{"compound": "NbRh", "space_group": "No. 194", "method": "DFT (PBEsol)", "ρ(300 K) [micro-ohm cm]": 30.0}
{"compound": "Lu", "space_group": "P63/mmc", "method": "DFT (PBE)", "remark": "without LO-TO splitting", "top zone-centre optical mode [cm⁻¹]": 121}
{"compound": "ordered Sn₀.₅Ge₀.₂₅Si₀.₂₅", "space_group": "No. 115", "method": "MS2", "ΔE_f [eV atom⁻¹]": 0.11}
{"compound": "rock-salt SnSb", "method": "DFT (PBEsol)", "compression modulus [GPa]": 60}
{"compound": "SrCdSi", "space_group": "P-6m2", "method": "r2SCAN meta-GGA", "direction-averaged ρλ [10⁻¹⁶ Ω m²]": 32.27, "in-plane ρ_0 × λ (⊥ c) [10⁻¹⁶ Ω m²]": 28.79, "bulk resistivity × MFP, c direction [10⁻¹⁶ Ω m²]": 42.59, "Poisson's ratio (Hill)": 0.231, "speed of sound (longitudinal, polycrystalline) [km s⁻¹]": 4.354, "polycrystalline transverse sound velocity [km s⁻¹]": 2.576}
{"compound": "ScAlN2", "space_group": "P-4m2", "method": "DFT (PBEsol)", "remark": "without LO-TO splitting", "top zone-centre optical mode [cm⁻¹]": 655}
{"compound": "CdZn₂SSe₂", "space_group": "No. 119", "system": "on the lattice of MgZn2SSe2", "method": "PBE+D4", "calculated electronic band gap [eV]": 1.15}
{"compound": "LaAuSn", "space_group": "No. 186", "method": "r2SCAN meta-GGA", "calculated electronic band gap [eV]": 0.00}
{"compound": "CaZn₂P₂", "space_group": "No. 164", "system": "-2% uniaxial strain along [0001]", "method": "PET-OMat-S (machine-learned potential)", "E_strain [meV/atom]": 2.739, "uniaxial stress σ (positive in tension) [GPa]": -2.204}
{"compound": "zinc-blende BeSe", "space_group": "F-43m", "method": "PET-MAD-S 1.6+D3(BJ) (machine-learned potential)", "average lattice thermal conductivity at 300 K [W/(m K)]": 111.2, "average κ_L at 300 K (isotopically pure) [W/(m K)]": 266.3}
{"compound": "white tin (Sn)", "system": "at 1.5 GPa", "method": "DFT (PBEsol)", "remark": "without LO-TO splitting", "top zone-centre optical mode [cm⁻¹]": 139, "expt.": "Sn (beta-Sn, body-centred tetragonal, I41/amd) at ambient pressure: highest zone-centre phonon 125.1 cm⁻¹ (300 K, Raman scattering)"}
{"compound": "In₂AlP₂Sb", "space_group": "No. 156", "method": "DFT (PBEsol)", "lowest zone-center optical phonon frequency (negative if imaginary) [cm⁻¹]": 34.97}
{"compound": "CsCl-type CdAg", "method": "DFT (PBEsol)", "remark": "without LO-TO splitting", "top zone-centre optical mode [cm⁻¹]": 140}
{"compound": "wurtzite ZnTe", "system": "at 3 GPa", "method": "HSE06@PBE", "calculated E_g^dir [eV]": 2.462, "expt.": "ZnTe (P63mc): band gap 2.3 eV (nanostructure, micro-photoluminescence of single nanowires at room temperature)"}
{"compound": "Ag₂CuAl", "space_group": "No. 119", "method": "AM05", "calculated electronic band gap [eV]": 0.00}
{"compound": "ordered Mg₀.₅Zn₀.₅O", "space_group": "No. 115", "method": "PW91", "directionally averaged hole effective mass (harmonic mean) [m_e]": 0.796}